First-principles data

With PBEsol, we obtain for NiCo₃Ge₄ (R3, no. 146) (+0.8% biaxial strain in the (0001) plane) an E_strain of 1.516 meV atom⁻¹ and an average in-plane stress (tensile positive) of 2.453 GPa. With PBE, we obtain for AlInPAs (Pmm2, no. 25) (+1% uniaxial strain along [100]) a computed energy gap of 1.14 eV. Calculations on SnBaS₂ (P2₁/c, no. 14) (+3% biaxial strain in the (010) plane) with LDA (remark: doubtful) yield an E_strain of 12.73 meV atom⁻¹. With MACE-MPA-0 (machine-learned potential), we obtain for YTaO4 (P-4m2) a formation energy per atom of -3.20 eV atom⁻¹. Experiment gives YTaO4 (M' monoclinic, P2/c) a formation enthalpy of -2067 kJ/mol (powder, 298 K, oxide melt solution calorimetry with literature oxide enthalpies). Calculations on TiHfO₄ (I-4m2, no. 119) (at 12 GPa) with PBEsol yield a lattice parameter a of 3.838 Å, a length of lattice vector c of 9.649 Å, a ρ of 6.783 g/cm³, an average nearest-neighbor distance of 1.943 Å, a shortest Ti nearest-neighbour distance of 1.931 Å and a largest Ti–ligand distance in the first coordination shell of 1.944 Å. Measurements on TiHfO4 (Pbcn) at ambient pressure find a density of 7.21 g/cm³. Calculations on B4C3 (R-3m) with PBE yield a computed energy gap of 0.90 eV. With MACE-MPA-0 (machine-learned potential), we obtain for AlGa₂GdO₆ (Cm, no. 8) a lowest zone-center optical phonon frequency (negative if imaginary) of 62.56 cm⁻¹. With PBEsol, we obtain for GeSiS₂Se₂ (C2, no. 5) (remark: without LO-TO splitting) a top zone-centre optical mode of 509 cm⁻¹. With PBEsol, we obtain for ScCu2GaO4 (C2/m) (on the lattice of ScCu2InO4) a computed energy gap of 1.01 eV. Calculations on Al₂RhLi (Fm-3m, no. 225) (-1% biaxial strain in the (001) plane) with PET-OMat-S (machine-learned potential) yield an average volume per atom of 13.6 Å³ per atom. Measurements on unstrained Al2RhLi (Fm-3m) find a volume of 13.35 Å³/atom (diffraction). Calculations on a sheet of WSeS with PBEsol (remark: doubtful) yield an electron affinity χ of 3.65 eV. With r2SCAN, we obtain for rutile MgF2 (P42/mnm) an average volume per atom of 10.8 Å³ per atom. Measurements on MgF2 (P42/mnm) find a volume of 10.73 Å³/atom (diffraction).